Calculated properties

Calculations on In2TeS in R3m with PET-MAD-S 1.6 (machine-learned potential) yield an elastic constant C44 of 19.94 GPa, a Poisson's ratio (Voigt–Reuss–Hill average) of 0.303, a polycrystalline P-wave velocity of 3.420 km s⁻¹, a shear sound speed (polycrystalline) of 1.817 km s⁻¹ and a Debye temperature from elastic constants of 200.7 K.
With HSE06, we obtain for CdZnSi2As4 in I-4, no. 82 (+2% biaxial strain parallel to (100)) a lattice constant c of 11.20 angstrom, a density ρ of 4.753 g/cc, an average nearest-neighbor distance of 2.427 angstrom, a min. Zn–1NN distance of 2.511 angstrom, a distance from Zn to its farthest first-shell neighbor of 2.520 angstrom and a perpendicular strain ε_⊥ along the (100) normal of -1.871 %.
With r2SCAN, we obtain for LuTi2AlGa3 in Fmm2 a density ρ of 6.962 g/cc, an average nearest-neighbor distance of 2.677 angstrom, an a-axis lattice constant of 5.417 angstrom, a b-axis length of 9.480 angstrom, a lattice constant c of 9.417 angstrom and a mean bond length at the Ga site for 9-fold coordination of 2.774 angstrom.
Calculations on wurtzite BeO in P63mc (-2% biaxial strain in the (10-10) plane) with PET-OMAD-S+D3(BJ) (machine-learned potential) yield an atomic volume of 6.6 A^3/atom. When unstrained BeO (P63mc) is measured, the volume is 6.90 Å³/atom (diffraction).